First-principles data

PBEsol gives MgGeN2 (R3m) a calculated lowest direct bandgap of 0.249 eV. In experiments on MgGeN2 (Pna21), the band gap is 4.28 eV (film, optical transmittance).

HSE06 gives antifluorite Mg₂Si (+1% (110) biaxial strain) a calculated lowest direct bandgap of 2.411 eV. Experiment gives unstrained Mg2Si (Fm-3m) a smallest direct gap of 2.17 eV.

HSE06 predicts that antifluorite Na₂S (Fm-3m) (pressure: 1.5 GPa) has a calculated lowest direct bandgap of 3.714 eV.

GW (G0W0 from PBEsol) predicts that trigonal InAlP₂ (P3m1) has a calculated lowest direct bandgap of 2.315 eV. Experimentally, Al0.5In0.5P (alloy, F-43m) has a smallest direct gap of 2.69 eV (film, 5 K).

HSE06@PBE predicts that zinc-blende ZnSe (+2% uniaxial deformation along [001], cell otherwise fixed) has a calculated lowest direct bandgap of 2.246 eV. In the lab, ZnSe (F-43m) shows a band gap of 2.7 eV (p-type).

PBE predicts that trigonal TiSiC₂ (P3m1) (under uniaxial strain of +2% in the [1-100] direction) (remark: doubtful: the k-points may have missed a band edge, or a crossing of bands) has a calculated lowest direct bandgap of 1.159 eV.

PBEsol gives tetragonal KLiS (P4/nmm) a calculated lowest direct bandgap of 3.176 eV.

HSE06@PBE gives B3 BeSe (under uniaxial strain of -0.75% in the [111] direction) a calculated lowest direct bandgap of 5.422 eV. Experiment gives unstrained BeSe (zincblende, F-43m) a smallest direct gap of 5.5 eV (direct gap at zone centre).

PBEsol gives 3C-SiC (F-43m) (+0.8% uniaxial strain along [110]) a calculated lowest direct bandgap of 4.377 eV. Measurements on unstrained SiC (3C, F-43m) find a smallest direct gap of 6.0 eV (298 K).

HSE06 gives rhombohedral InGaN₂ (R3m) a calculated lowest direct bandgap of 1.274 eV. As measured, In0.5Ga0.5N (alloy, wurtzite, P63mc) has a band gap of 1.75 eV (film, 295 K, optical absorption).

GW (G0W0 from PBE) gives orthorhombic BN (Fmm2) (pressure: 2 GPa) a calculated lowest direct bandgap of 6.140 eV. As measured, BN (hexagonal (layered), P63/mmc) has a smallest direct gap of 6.42 eV (film, 300 K, photocurrent excitation spectroscopy).

r2SCAN gives B1 AgCl a calculated lowest direct bandgap of 3.535 eV. Experimentally, it has a smallest direct gap of 5.15 eV (single crystal, direct transition at zone centre).